Simulation summary

ZrCu (Pm-3m)
functional: r²SCAN
largest local moment: 0.41 Bohr magnetons
saturation magnetisation μ_0M_s: 0.26 T
absolute value of the spin polarization at E_F: 6 %
magnetic energy difference ΔE = E_other − E_FM (lowest-energy other order): 13 meV per magnetic atom

CoSrGe (P4/nmm, No. 129)
functional: r2SCAN+rVV10
largest local moment: 1.38 Bohr magnetons
saturation magnetisation μ_0M_s: 0.00 T
absolute value of the spin polarization at E_F: 0.0 %
magnetic energy difference ΔE = E_other − E_FM (lowest-energy other order): -29 meV per magnetic atom

CaNiO2 (Fd-3m)
functional: r2SCAN+U
largest local moment: 1.70 Bohr magnetons
saturation magnetisation μ_0M_s: 0.52 T
magnetic energy difference ΔE = E_other − E_FM (lowest-energy other order): 3 meV per magnetic atom

VO (Pmmn, No. 59)
functional: r2SCAN+rVV10
largest local moment: 2.03 Bohr magnetons
saturation magnetisation μ_0M_s: 0.00 T
magnetic energy difference ΔE = E_other − E_FM (lowest-energy other order): -477 meV per magnetic atom

CuCa₂O₃ (Immm, No. 71)
functional: r2SCAN+rVV10
largest local moment: 0.48 Bohr magnetons
saturation magnetisation μ_0M_s: 0.00 T
magnetic energy difference ΔE = E_other − E_FM (lowest-energy other order): -85 meV per magnetic atom
measured: ordered moment = 0.1 μB (for Cu, approximate value)

VH₂ (I4/mmm, No. 139)
functional: r2SCAN+rVV10
largest local moment: 1.29 Bohr magnetons
saturation magnetisation μ_0M_s: 0.00 T
absolute value of the spin polarization at E_F: 0.0 %
magnetic energy difference ΔE = E_other − E_FM (lowest-energy other order): -125 meV per magnetic atom

Ni₂H (Pn-3m, No. 224)
functional: r²SCAN
largest local moment: 0.51 Bohr magnetons
saturation magnetisation μ_0M_s: 0.48 T
absolute value of the spin polarization at E_F: 90 %
magnetic energy difference ΔE = E_other − E_FM (lowest-energy other order): 5 meV per magnetic atom

ReUB₂ (Pnma, No. 62)
functional: r²SCAN
largest local moment: 1.36 Bohr magnetons
saturation magnetisation μ_0M_s: 0.00 T
absolute value of the spin polarization at E_F: 0.0 %
magnetic energy difference ΔE = E_other − E_FM (lowest-energy other order): -20 meV per magnetic atom

Yb3Ag3Ge2As (P-62m)
functional: r²SCAN
largest local moment: 0.36 Bohr magnetons
saturation magnetisation μ_0M_s: 0.08 T
absolute value of the spin polarization at E_F: 76 %
magnetic energy difference ΔE = E_other − E_FM (lowest-energy other order): 4 meV per magnetic atom

Y3Co6Sn5 (Immm)
functional: r²SCAN
largest local moment: 1.90 Bohr magnetons
saturation magnetisation μ_0M_s: 0.00 T
absolute value of the spin polarization at E_F: 0.0 %
magnetic energy difference ΔE = E_other − E_FM (lowest-energy other order): -37 meV per magnetic atom

ScCrB4 (Cmmm)
functional: GGA-PBE
largest local moment: 0.80 Bohr magnetons
saturation magnetisation μ_0M_s: 0.00 T
absolute value of the spin polarization at E_F: 0.0 %
magnetic energy difference ΔE = E_other − E_FM (lowest-energy other order): -36 meV per magnetic atom

SnFeHf (F-43m, No. 216)
functional: r²SCAN
largest local moment: 2.04 Bohr magnetons
saturation magnetisation μ_0M_s: 0.35 T
absolute value of the spin polarization at E_F: 28 %
magnetic energy difference ΔE = E_other − E_FM (lowest-energy other order): 23 meV per magnetic atom

NaMnFeAs2 (I-4m2)
functional: r²SCAN
largest local moment: 3.52 Bohr magnetons
saturation magnetisation μ_0M_s: 0.00 T
absolute value of the spin polarization at E_F: 48 %
magnetic energy difference ΔE = E_other − E_FM (lowest-energy other order): -250 meV per magnetic atom

antiperovskite Fe3SnN (Pm-3m)
functional: r²SCAN
largest local moment: 2.14 Bohr magnetons
saturation magnetisation μ_0M_s: 1.27 T
absolute value of the spin polarization at E_F: 36 %
magnetic energy difference ΔE = E_other − E_FM (lowest-energy other order): 11.3 meV per magnetic atom

Co₄YB₄ (P4₂/nmc, No. 137)
functional: r²SCAN
remark: the magnetic order is undecided
largest local moment: 0.64 Bohr magnetons
saturation magnetisation μ_0M_s: 0.00 T
absolute value of the spin polarization at E_F: 0.0 %
magnetic energy difference ΔE = E_other − E_FM (lowest-energy other order): -1 meV per magnetic atom

Mn4Se3S (P-6m2)
functional: r2SCAN+rVV10
largest local moment: 4.28 Bohr magnetons
saturation magnetisation μ_0M_s: 0.00 T
magnetic energy difference ΔE = E_other − E_FM (lowest-energy other order): -202 meV per magnetic atom

Mn₂CaP₂ (P-3m1, No. 164)
functional: HSE06+D3
largest local moment: 4.13 Bohr magnetons
saturation magnetisation μ_0M_s: 0.00 T
measured: ordered moment = 4.2 μB (single crystal, for Mn, 6 K, single-crystal neutron diffraction)

Bi₂PbPt₃Cs (R-3m, No. 166)
functional: r²SCAN
remark: the magnetic order is undecided
largest local moment: 0.08 Bohr magnetons
saturation magnetisation μ_0M_s: 0.03 T
absolute value of the spin polarization at E_F: 39 %
magnetic energy difference ΔE = E_other − E_FM (lowest-energy other order): 2.4 meV per magnetic atom

TcLi₄O₅ (I4/m, No. 87)
functional: r²SCAN
largest local moment: 0.49 Bohr magnetons
saturation magnetisation μ_0M_s: 0.00 T
absolute value of the spin polarization at E_F: 0.0 %
magnetic energy difference ΔE = E_other − E_FM (lowest-energy other order): -4 meV per magnetic atom

Ba6PbBi2 (I4/mmm)
functional: r²SCAN
largest local moment: 0.09 Bohr magnetons
saturation magnetisation μ_0M_s: 0.04 T
absolute value of the spin polarization at E_F: 27 %
magnetic energy difference ΔE = E_other − E_FM (lowest-energy other order): 18.9 meV per magnetic atom

ReTi₂ (I4/mmm, No. 139)
functional: r²SCAN
largest local moment: 0.49 Bohr magnetons
saturation magnetisation μ_0M_s: 0.31 T
absolute value of the spin polarization at E_F: 30 %

Co₃ScB₂ (P6/mmm, No. 191)
functional: r²SCAN
largest local moment: 0.54 Bohr magnetons
saturation magnetisation μ_0M_s: 0.05 T
absolute value of the spin polarization at E_F: 3 %
magnetic energy difference ΔE = E_other − E_FM (lowest-energy other order): -7.5 meV per magnetic atom

ReSi7 (P-43m)
functional: r²SCAN
largest local moment: 0.56 Bohr magnetons
saturation magnetisation μ_0M_s: 0.07 T
absolute value of the spin polarization at E_F: 84 %
magnetic energy difference ΔE = E_other − E_FM (lowest-energy other order): 12 meV per magnetic atom

Co₃Gd₂B₆ (Cmmm, No. 65)
functional: r²SCAN
largest local moment: 6.96 Bohr magnetons
saturation magnetisation μ_0M_s: 0.00 T
absolute value of the spin polarization at E_F: 0.0 %
magnetic energy difference ΔE = E_other − E_FM (lowest-energy other order): -13.8 meV per magnetic atom

VTaH₄ (I4₁/amd, No. 141)
functional: r²SCAN
largest local moment: 1.14 Bohr magnetons
saturation magnetisation μ_0M_s: 0.00 T
absolute value of the spin polarization at E_F: 0.0 %
magnetic energy difference ΔE = E_other − E_FM (lowest-energy other order): -31 meV per magnetic atom

IrGdH₆ (F-43m, No. 216)
functional: r²SCAN
largest local moment: 6.93 Bohr magnetons
saturation magnetisation μ_0M_s: 0.99 T
magnetic energy difference ΔE = E_other − E_FM (lowest-energy other order): 1 meV per magnetic atom

YCeN₂ (I4₁/amd, No. 141)
functional: r²SCAN
remark: the magnetic order is undecided
largest local moment: 0.51 Bohr magnetons
saturation magnetisation μ_0M_s: 0.00 T
absolute value of the spin polarization at E_F: 0.0 %
magnetic energy difference ΔE = E_other − E_FM (lowest-energy other order): -1 meV per magnetic atom

CrLi₂O₃ (C2/c, No. 15)
functional: r2SCAN+U
largest local moment: 1.57 Bohr magnetons
saturation magnetisation μ_0M_s: 0.00 T
magnetic energy difference ΔE = E_other − E_FM (lowest-energy other order): -2 meV per magnetic atom

MoHfSi (P-62m, No. 189)
functional: r²SCAN
largest local moment: 0.39 Bohr magnetons
saturation magnetisation μ_0M_s: 0.14 T
absolute value of the spin polarization at E_F: 29 %
magnetic energy difference ΔE = E_other − E_FM (lowest-energy other order): 7 meV per magnetic atom

Ni₆VSc (P6₃/mmc, No. 194)
functional: r²SCAN
largest local moment: 0.41 Bohr magnetons
saturation magnetisation μ_0M_s: 0.02 T
absolute value of the spin polarization at E_F: 77 %
magnetic energy difference ΔE = E_other − E_FM (lowest-energy other order): 5.4 meV per magnetic atom

FeMn₂SbO₆ (R3, No. 146)
functional: r2SCAN+U
largest local moment: 4.17 Bohr magnetons
saturation magnetisation μ_0M_s: 0.51 T
magnetic energy difference ΔE = E_other − E_FM (lowest-energy other order): -99 meV per magnetic atom
measured: FeMn2SbO6 (ilmenite-type, Fe/Sb disordered, R-3): saturation moment per atom = 0.435 μB (ceramic, 10 K, SQUID magnetometry)

Th2Co2Sn (Cmmm)
functional: r²SCAN
largest local moment: 1.28 Bohr magnetons
saturation magnetisation μ_0M_s: 0.00 T
absolute value of the spin polarization at E_F: 0.0 %
magnetic energy difference ΔE = E_other − E_FM (lowest-energy other order): -13.2 meV per magnetic atom